Computed values

At the GGA-PBE level, B1 YSb (in the YBi lattice) shows a calculated band gap of 0.00 eV.
At the GGA-PBE level, Ga6P3As2Sb (P3m1) shows a calculated band gap of 0.00 eV.
According to GGA-PBEsol, ordered Hg0.5Zn0.5Te (P3m1) (in the CdZnTe2 lattice) (remark: without LO-TO splitting) has a highest zone-center phonon of 174 cm-1.
At the LDA level, InSn5 (F222) shows a density of states within about 0.2 eV of the Fermi level of 0.511 states/eV per atom.
At the r2SCAN+rVV10 level, anti-K2NiF4-type Ca4Sb2O (in the Ca4Bi2O lattice) shows a shear modulus (Hill average) of 35.62 GPa, a Young's modulus (Hill average) of 85.68 GPa, an elastic constant C11 of 103.0 GPa, an elastic constant C12 of 21.31 GPa and an elastic constant C13 of 24.86 GPa.
At the PET-OMAD-S+D3(BJ) (machine-learned potential) level, PbCdTe2 (P3m1) (at p = 1.5 GPa) shows a volume of 36.6 Å³/atom.
According to GGA-PBEsol, KLiTa2O6 (Cmmm) (remark: doubtful: it includes the strain energy of another functional's geometry) has a formation energy of -2.85 eV/atom.
According to RPBE, YMn2Ge2C (P4/mmm) (collinear AFM, moments changing sign from one (001) plane to the next) (remark: doubtful: it includes the strain energy of another functional's geometry) has an energy relative to the ferromagnetic start of 3.57 meV per Mn atom.
According to GGA-PBEsol, HfVN2 (P4/mmm) (in the HfNbN2 lattice) has a density of states within about 0.2 eV of the Fermi level of 0.766 states/eV per atom, a mean Fermi velocity of 3.608 10⁵ m/s, a spin polarisation near the Fermi level of 48.32 % and a largest spin moment on one atom of 1.211 μB.
At the PET-OMat-S (machine-learned potential) level, CdHg2Te3 (Imm2) (-3% biaxial (010) strain at constant perpendicular cell length) shows an energy relative to the unstrained cell of 16.53 meV/atom and a mean in-plane stress, positive in tension of -2.606 GPa.
Experimentally, unstrained SrTiO3 (cubic perovskite, Pm-3m) has a smallest direct gap of 3.77 eV (single crystal, 300 K, spectroscopic ellipsometry). According to GW (G0W0 from PBE), SrTiO3 (R3m) (+2.25% biaxial (11-20) strain at constant perpendicular cell length) (remark: doubtful: the cells may differ in a second way, such as a distortion that only some of them made, so their differences needn't come from the stated change) has a calculated smallest direct gap of 4.583 eV.
According to GGA-PBEsol, Ba3SrTa2O9 (P-3m1) has a formation energy of -3.10 eV/atom.
At the GGA-PBE level, V2MnCoBi2 (R3m) (in the V2MnCoSb2 lattice) shows a mean distance to the nearest neighbour of 2.473 Å and a mean distance from the Bi site to its 4 nearest neighbours of 2.520 Å.
At the revTPSS level, Pb2HfTiO6 (Amm2) shows a calculated band gap of 2.30 eV.
At the GGA-PBEsol level, YHfZr3AlN2 (P3m1) (at p = 15 GPa) shows a lattice constant a of 3.135 Å, a lattice constant c of 14.77 Å, a density of 7.875 g/cm³, a mean distance to the nearest neighbour of 2.396 Å, a shortest distance from N to its first shell of neighbours of 2.172 Å and a longest distance from N to its first shell of neighbours of 2.228 Å.
According to GGA-PBEsol, HfZrS4 (P-4m2) has a calculated band gap of 0.65 eV.
At the PET-OMAD-S (machine-learned potential) level, LiNbS3 (R-3c) (at p = 16 GPa) shows a volume of 16.3 Å³/atom.
According to LDA, ScGe2SbSe5 (P3m1) (biaxial ε∥ = -1.5%, (0001) plane) has an electron effective mass of 0.58 m_e.
According to GGA-PBE, Mo2Ta2CN3 (P3m1) has a volume of 10.7 Å³/atom.
At the GGA-PBEsol level, InAgOTe (P3m1) (in the YAgOTe lattice) shows a mean distance to the nearest neighbour of 2.369 Å and a mean distance from the In site to its 3 nearest neighbours of 2.315 Å.
According to GGA-PBEsol, CuIn5Se8 (P-42m) (biaxial ε∥ = +1%, (001) plane) has an energy relative to the unstrained cell of 0.575 meV/atom and a mean in-plane stress, positive in tension of 0.446 GPa.
At the GGA-PBEsol level, Ir2AlSi2 (P-3m1) shows a density of 10.60 g/cm³, a mean distance to the nearest neighbour of 2.406 Å, a lattice constant a of 4.126 Å, a lattice constant c of 4.966 Å and a mean distance from the Ir site to its 11 nearest neighbours of 2.637 Å.
According to GGA-PBE, ScHgInC2 (P-4m2) (remark: without LO-TO splitting) has a highest zone-center phonon of 388 cm-1.
According to LDA, an atomically thin sheet of ordered InSe0.75S0.25 has an electron effective mass of 0.18 m_e.
According to PET-OMAD-S (machine-learned potential), Au7Pd3Sn2Bi3 (P3m1) has a lowest optical phonon at the zone centre (negative if imaginary) of 12.02 cm⁻¹.
According to GGA-PBE, Cd2AgAl (F-43m) (remark: doubtful: the cell is unstable against strain in DFT) has an elastic constant C11 of 33.38 GPa, an elastic constant C12 of 67.43 GPa and an elastic constant C44 of -9.09 GPa.
At the PBE+U level, CsSrFeO3 (Cmce) shows a formation energy of -2.17 eV/atom.
Measurements on Rb2S3 (Cmc21) find a = 7.513, b = 10.375, c = 7.769 Å (diffraction, on the paper's own axes). Measurements on unstrained Rb2S3 (Cmc21) find a density of 2.68 g/cm³. At the GGA-PBE level, Rb2S3 (Cmc21) (biaxial ε∥ = -1%, (100) plane) shows a lattice constant a of 7.618 Å, a lattice constant b of 10.59 Å, a lattice constant c of 7.860 Å, a density of 2.798 g/cm³, a mean distance to the nearest neighbour of 2.588 Å and a shortest distance from Rb to its first shell of neighbours of 3.267 Å.
According to GGA-PBE, Cd3ZnS2Se2 (Pm) (+1.5% uniaxial strain along [010], other dimensions held) has a mean distance to the nearest neighbour of 2.525 Å, a shortest distance from Se to its first shell of neighbours of 2.504 Å and a longest distance from Se to its first shell of neighbours of 2.683 Å.
According to GGA-PBEsol, MgZn2O3 (P3m1) (remark: doubtful) has a static dielectric constant of 8.4.
According to LDA, orthorhombic SiS2 has a hole mass (harmonic mean over directions) of 1.463 m_e.
Experiment gives MnCo2Si (Fm-3m) an ordered moment of 3.6 μB (L21, for Mn). According to LDA, full-Heusler MnCo2Si has an elastic constant C12 of 211.5 GPa, an elastic constant C44 of 162.7 GPa, a largest spin moment on one atom of 2.822 μB, a Poisson's ratio (Hill average) of 0.302, a longitudinal speed of sound in a polycrystal of 7.271 km/s and a transverse speed of sound in a polycrystal of 3.873 km/s.